First-principles data

Compound & Space group & System & Theory & Volume [Å³ per atom] & measured \\
\hline
3R-molybdenum disulfide & - & - & optB88-vdW & 18 & volume 17.73 Å³/atom (diffraction) \\
TbAs & I4/mmm & - & PBE & 25 & TbAs (Fm-3m): volume 24.73 Å³/atom (diffraction) \\
Sr$_2$CaMoO$_6$ & #225 & - & PET-OMAD-S (machine-learned potential) & 14 & Sr2CaMoO6 (P21/c): volume 13.79 Å³/atom (diffraction) \\
Hf$_2$ZrV & #44 & (001) plane strained biaxially by -1% & PBE & 20 & - \\
GdOs$_2$AlC & #63 & - & PBE+U & 16 & - \\
W$_3$MoS$_7$Se & #156 & (0001) plane strained biaxially by +2% & LDA & 18 & - \\
Ni$_2$AuIn$_3$ & #66 & - & SevenNet-l3i5 (machine-learned potential) & 19 & - \\
AgAuS & Fddd & +2.4% biaxial strain in the (001) plane & PET-OMat-S (machine-learned potential) & 22 & - \\